- CuGaW2O8 (space group C2/c): DFT (PBEsol) conduction-band effective mass 1.85 m0
- ordered W0.75Mo0.25Si2 (space group Cmmm): rSCAN DOS within ~0.4 eV of E_F 0.097 states/eV per atom
- 1T-HfS2 (space group P-3m1), sheet, 3 layers: PBE+D3(BJ) cleavage energy 0.41 J m-2
- gallium monoarsenide: DFT (PBEsol) G_H 43.02 GPa, aggregate Young's modulus Y (VRH) 106.9 GPa, C11 108.9 GPa, C12 49.08 GPa, C44 54.90 GPa; vs measured: shear modulus = 46.6 GPa, Young's modulus = 120 GPa (zincblende), C11 = 121.1 GPa, C12 = 53.2 GPa (zincblende, single crystal, pure), C44 = 59.4 GPa (at room temperature, on a single crystal)
- AuCuIn4 (space group I422), (100) surface, 13.6 Å film: DFT (PBEsol) surface energy 0.74 J m-2
- SrAg4Sb2 (space group R-3m), Cd substituting for Ag (14-fold site), 25% Cd: PBEsol+D3(BJ) DOS within ~0.4 eV of E_F 0.250 states/eV per atom
- zirconium(IV) oxide (space group P42/nmc), (101) facet, t_film = 11.8 Å: HSE06@PBE EA 2.27 eV; vs measured: ZrO2 (phase not stated): electron affinity = 2.5 eV
- oP10-iron tetraboride: DFT-LDA DOS within ~0.2 eV of E_F 0.339 states/eV per atom
- Si2CO2 (space group I-4m2), two-dimensional crystal, 1 layer thick: DFT-LDA formation energy -1.69 eV per atom
- CsSnI2Cl (space group P4/mmm): optB88-vdW formation energy -1.40 eV per atom
- In4GaAs4Sb (space group R3m), (11-20) facet, t_film = 6.5 Å: PET-OMAD-S (machine-learned potential) surface energy 0.54 J m-2
- CuAu (space group C2/m): EAM (force field) cell volume per atom 14.6 Å^3/atom; vs measured: CuAu (P4/mmm): volume = 14.39 Å³/atom (diffraction)
- TiGeSb (space group P4/nmm), (100) facet, t_film = 3.7 Å: DFT-LDA work function φ 4.41 eV
- NiAgAl2 (space group R3m), (11-20) facet, t_film = 7.1 Å: DFT (PBE) mean nearest-neighbour (NN) spacing 2.528 Å, film thickness measured between the outermost atomic centers 5.778 Å, shortest interatomic distance 2.311 Å
- PtCu, (11-20) film, about 10 Å thick ({110} on the underlying cubic axes), with Co for the outermost Cu: DFT (PBE) (remark: doubtful) DOS within ~0.2 eV of E_F 1.015 states/eV per atom
- ScGa2Al3N6 (space group C2/m): PBE0 calculated electronic band gap 4.89 eV
- ScIn2AlN4 (space group Cm): DFT (PBE) conduction-band effective mass 0.21 m0
- HfTiMo2Si4 (space group Pmm2): PET-OMAD-S (machine-learned potential) G_H 71.51 GPa, aggregate Young's modulus Y (VRH) 185.4 GPa, ν_H 0.296
- MgZn3Si4N8 (space group P1): MACE-MPA-0 (machine-learned potential) B_0 185 GPa
- Sn2ZnO3 (space group C2/m), (100) facet, t_film = 4.4 Å: DFT (PBEsol) EA 3.89 eV
- Ge5Si (space group Imm2), (100) surface, 8.1 Å film, hydrogen-capped: PBE0@PBE calculated electronic band gap 2.37 eV
- ordered In0.5Ga0.5N (space group P-4m2): WC calculated electronic band gap 0.25 eV; vs measured: In0.5Ga0.5N (alloy, wurtzite, P63mc): band gap = 1.75 eV (film, 295 K, optical absorption)
- Ca2P (space group R-3m), (11-20) facet, t_film = 6.2 Å: DFT (PBEsol) (remark: doubtful: it includes the strain energy of another functional's geometry) surface energy 0.72 J m-2
- AgTlSe (space group Pnma), (010) facet, t_film = 9.2 Å: DFT-LDA (remark: doubtful: it includes the strain energy of another functional's geometry) surface energy 0.41 J m-2
- KIn3 (space group Fm-3m), (110) facet, t_film = 8.0 Å: DFT (PBE) (remark: doubtful) DOS within ~0.2 eV of E_F 0.431 states/eV per atom
- NbW3S8 (space group P-6m2): PBE+D3(BJ) (remark: doubtful) DOS within ~0.4 eV of E_F 0.187 states/eV per atom
- Nb2SSe3 (space group P3m1), neutral Se vacancy (site 1 of 3), 24-atom cell: rev-vdW-DF2 (remark: doubtful) DOS within ~0.4 eV of E_F 0.576 states/eV per atom
- Li2SeO4 (space group Cmcm): r2SCAN meta-GGA cell volume per atom 10.8 Å^3/atom; vs measured: Li2SeO4 (R-3): volume = 12.41 Å³/atom (diffraction)
- BaCaHf2O6 (space group I-42m): DFT-LDA (remark: doubtful) directionally averaged hole effective mass (harmonic mean) 1.262 m0
- Ti4C3N (space group R-3m): DFT (PBE) formation energy -1.13 eV per atom
- BiSbSeTe2 (space group C2/m), two-dimensional crystal, N = 2 layers: PBE+D3(BJ) cleavage energy 0.44 J m-2
- ordered Si0.5Ge0.5 (space group Cm), (010) facet, 4.0-Å-thick slab passivated with hydrogen: DFT-LDA VBM depth below vacuum 4.90 eV